DFT results

Calculations on tungsten mononitride [Pnma, orthorhombic] with TPSS yield a density of states N(E) averaged over approximately EF ± 0.2 eV of 0.420 states/eV per atom. With mTASK, we obtain for ScAl2GaN4 [Cmmm, orthorhombic] a hole conductivity effective mass (directional harmonic mean) of 0.579 m_0. With PBEsol+D3, we obtain for CuPt-ordered In0.5Ga0.5Sb [R3m, rhombohedral] (remark: doubtful: it includes the strain energy of another functional's geometry) a ΔEf of -0.08 eV/atom. Calculations on ordered Al0.8Ga0.2As [I-4, tetragonal] with GFN1-xTB (tight binding) yield an atomic volume of 22.1 Å³ per atom. With sX-LDA, we obtain for Cu4In4Se7S [Imm2, orthorhombic] (-3.6% strain applied along the [010] axis) a theoretical Eg (direct) of 0.690 eV. With r2SCAN+rVV10, we obtain for Cr2MoSe4Te2 [P3m1, trigonal] (P = 3 GPa) (remark: not the ground state; doubtful) a lattice parameter a of 3.279 angstrom, a lattice parameter c of 19.68 angstrom, a calculated density of 6.987 g/cm³, an average nearest-neighbor distance ⟨dNN⟩ of 2.512 angstrom, a shortest bond length from Se to its first coordination sphere of 2.428 angstrom and a longest Se–neighbour distance in the first coordination sphere of 2.429 angstrom. Calculations on BePbPSb [Cc, monoclinic] with PET-MAD-S 1.6 (machine-learned potential) (remark: without LO-TO splitting) yield a highest optical phonon frequency at Γ of 574 cm⁻¹. Calculations on ordered Sn0.25Ge0.75 [P3m1, trigonal] with r2SCAN yield a theoretical band-gap energy of 0.00 eV. With MS1, we obtain for VPbGe [P3_112, trigonal] a density of states N(E) averaged over approximately EF ± 0.2 eV of 0.349 states/eV per atom, a spin polarization around the Fermi energy of -39.09 % and a max. atomic spin moment ms of 1.125 μ_B. Calculations on LaLuV2O8 [I-4m2, tetragonal] (-1.6% biaxial strain parallel to (100)) with r2SCAN yield an energy relative to the unstrained structure of 8.080 meV atom⁻¹ and a ⟨σ∥⟩ (tension positive) of -5.525 GPa. When unstrained CePt (Cmcm) is measured, the volume is 23.78 Å³/atom (diffraction). Calculations on CePt [Cmcm, orthorhombic] (+2.4% strain applied along the [100] axis) with PBEsol yield an atomic volume of 22.6 Å³ per atom. Calculations on Hf4PtSe6Te4 [P3m1, trigonal] with rev-vdW-DF2 yield a ΔEf of -0.98 eV/atom.